{"formula": "Ca2BiAlO6", "sg": "P21/c", "xc": "r2SCAN shifted to the HSE06 gap", "n∞": 2.05, "ε_inf": 4.19, "index of refraction at 589 nm": 2.13, "long-wavelength birefringence": 0.012, "birefringence value (Δn) at λ = 589 nm": 0.012, "Abbe coefficient": 16}
{"formula": "Ag2PbAlF8", "sg": "P-1", "xc": "r2SCAN shifted to the HSE06 gap", "n∞": 2.33, "ε_inf": 5.43, "index of refraction at 589 nm": 1.55, "long-wavelength birefringence": 1.513, "birefringence value (Δn) at λ = 589 nm": 0.599, "photon energy at which the direct absorption coefficient reaches 1 μm⁻¹ [eV]": 0.80}
{"formula": "SrLaCuGaO5", "sg": "Cm", "xc": "r2SCAN shifted to the HSE06 gap", "n∞": 2.01, "ε_inf": 4.05, "index of refraction at 589 nm": 2.09, "long-wavelength birefringence": 0.203, "birefringence value (Δn) at λ = 589 nm": 0.275, "Abbe coefficient": 16}
{"formula": "LaYCu2O2Se2", "sg": "P4mm", "xc": "r2SCAN shifted to the HSE06 gap", "n∞": 2.60, "ε_inf": 6.77, "index of refraction at 589 nm": 2.81, "long-wavelength birefringence": 0.100, "birefringence value (Δn) at λ = 589 nm": 0.170, "photon energy at which the direct absorption coefficient reaches 1 μm⁻¹ [eV]": 2.42}
{"formula": "Cd2SeS", "sg": "P-4m2", "xc": "r2SCAN+rVV10 shifted to the HSE06 gap", "n∞": 2.39, "ε_inf": 5.73, "index of refraction at 589 nm": 2.63, "long-wavelength birefringence": 0.001, "birefringence value (Δn) at λ = 589 nm": 0.025, "photon energy at which the direct absorption coefficient reaches 1 μm⁻¹ [eV]": 1.79, "experimental value": "Cd2SeS (alloy, P63mc): refractive index = 2.35 (film, transmission)"}
{"formula": "Ba2SeS", "sg": "I41/amd", "xc": "r2SCAN+rVV10 shifted to the HSE06 gap", "n∞": 2.15, "ε_inf": 4.61, "index of refraction at 589 nm": 2.26, "long-wavelength birefringence": 0.000, "birefringence value (Δn) at λ = 589 nm": 0.000, "Abbe coefficient": 12}
{"formula": "Na2Ce3Br8", "sg": "P1", "xc": "r2SCAN+U shifted to the HSE06 gap", "n∞": 2.51, "ε_inf": 6.32, "index of refraction at 589 nm": 1.87, "long-wavelength birefringence": 1.281, "birefringence value (Δn) at λ = 589 nm": 0.427, "photon energy at which the direct absorption coefficient reaches 1 μm⁻¹ [eV]": 0.73}
{"formula": "ZnAl2(SeO3)4", "sg": "Pc", "xc": "r2SCAN shifted to the HSE06 gap", "n∞": 1.83, "ε_inf": 3.35, "index of refraction at 589 nm": 1.86, "long-wavelength birefringence": 0.041, "birefringence value (Δn) at λ = 589 nm": 0.044, "Abbe coefficient": 41}